Computed values

TaNiSr2O6 (No. 225) by PBE+U => lattice constant a 7.974 Å
zinc blende ZnTe, (001) biaxial strain, ε∥ = +2%, ε⊥ = 0 by DFT-PBE (remark: without LO-TO splitting) => highest optical phonon frequency at Γ 157 cm⁻¹; vs experimental value: unstrained ZnTe (zinc blende, F-43m): highest zone-centre phonon 177 cm⁻¹ (single crystal, 300 K, off-resonance Raman)
PtZrS4 (No. 10), -4.5% (100) biaxial strain by GW (G0W0@PBE) (remark: doubtful: the step to a band edge, which was taken from another method's bands, may not hold here) => calculated band gap 0.91 eV
Ni3Pd (No. 166) by DFT-PBEsol => heat of formation 0.08 eV atom⁻¹
YTiO3 (Pm-3m) by DFT-PBE => DOS near EF (about ±0.2 eV) 0.393 states/eV per atom, Voigt–Reuss–Hill shear modulus 57.43 GPa, Young's modulus (Voigt–Reuss–Hill average) 156.4 GPa, c11 337.8 GPa, c12 114.5 GPa, c44 35.55 GPa
NiCo5HfGe6 (No. 35), under an applied pressure of 15 GPa by DFT-PBEsol => V/N 11.9 Å3/atom
Cu2PF (No. 166), under an applied pressure of 2 GPa by DFT-PBEsol => V/N 11.9 Å3/atom
AgAu2 (Immm), -1.5% biaxial strain in the (001) plane by PET-OMat-S (machine-learned potential) => lowest optical-branch frequency at the BZ center (negative for an imaginary mode) 64.33 cm⁻¹
B4N2AsP (P1), -1% uniaxial strain along [001] by DFT-PBEsol => DOS near EF (about ±0.2 eV) 0.133 states/eV per atom, E_strained − E_unstrained 0.611 meV per atom, uniaxial tensile stress (negative in compression) -1.979 GPa
AgLaO2 (No. 187) by DFT-PBE => V/N 18.4 Å3/atom
YLuO3 (P3m1), -3% biaxial strain in the (0001) plane by SCAN => hole effective mass (harmonic mean over directions) 0.958 m0
E-phase NiTiSi, -2% (001) biaxial strain by DFT (LDA) => V/N 12.1 Å3/atom; vs experimental value: unstrained NiTiSi (Pnma): volume 13.19 Å³/atom (diffraction)
Ga2GeSiO7 (Cm) by DFT-PBE => bulk modulus B 133 GPa
KCsHCl (No. 99), +1.2% strain applied along the [001] axis by DFT (r2SCAN) => electron effective mass m* 0.93 m0
corundum V2O3 (No. 167) by PET-OMat-S (machine-learned potential) (remark: doubtful: it relaxed to a cell whose proportions differ from the given one's by over 8%) => V/N 10.7 Å3/atom; vs experimental value: volume 9.86 Å³/atom (diffraction)
VMoN2 (P4/mmm), at 6 GPa by DFT-PBE (remark: doubtful) => total magnetic moment per atom 0.08 Bohr magnetons per atom
SnAuZnLi (No. 216) by r2SCAN+rVV10 => DOS near EF (about ±0.2 eV) 0.214 states/eV per atom, average Fermi velocity 11.33 10⁵ m/s
Mg2SSe (P3m1), +2% uniaxial strain along [0001] by r2SCAN+D3(BJ) => V/N 24.3 Å3/atom
WP (I41md), on the lattice of TaP by DFT (LDA) => DOS near EF (about ±0.2 eV) 0.586 states/eV per atom, average Fermi velocity 4.421 10⁵ m/s
L12 Pd3Mn by DFT-PBE => bulk modulus B 152 GPa
Zn3Rh3Hf2 (No. 99), +1% (001) biaxial strain by DFT-PBE => DOS near EF (about ±0.2 eV) 0.462 states/eV per atom, E_strained − E_unstrained 1.729 meV per atom, mean biaxial stress (tension positive) 1.609 GPa
WMo2ReS8, sheet, +1.2% biaxial strain in its plane by DFT-PBE => workfunction 4.35 eV
LaLuSc2O6 (R32) by DFT-PBEsol => heat of formation -3.52 eV atom⁻¹
SiP, 2D sheet, isotropic in-plane strain of +1% by DFT (r2SCAN) => electron affinity (EA) 3.97 eV
ordered AlTe0.25Se0.5S0.25 (No. 156) by PBE+D3(BJ) => heat of formation -0.59 eV atom⁻¹
WSnS4 (P-6m2) by rev-vdW-DF2 => ρ 5.944 g/cm³, mean nearest-neighbour distance 2.511 Å, lattice constant a 3.379 Å, unit-cell parameter c 12.17 Å, average distance from the Sn site to its 6 nearest neighbors 2.555 Å
NiPtCo2Fe2 (No. 123) by DFT-PBE => lattice constant a 2.883 Å, unit-cell parameter c 8.799 Å, ρ 10.98 g/cm³, mean nearest-neighbour distance 2.457 Å
In4Ag3 (No. 139), +3% (001) biaxial strain by DFT (LDA) => ε⊥ (normal to the (001) plane) -3.414 %
CoCr2AuO4 (No. 12) by MACE-MPA-0 (machine-learned potential) => V/N 12.2 Å3/atom
Co4Fe3 (No. 166) by MEAM (force field) => c44 100.7 GPa
V2CrCGe (No. 63) by DFT-PBE => lattice constant a 2.923 Å, lattice constant b 10.74 Å, unit-cell parameter c 7.661 Å
GaIn3Sc3N7 (No. 160) by DFT-PBE => calculated min. direct gap 0.949 eV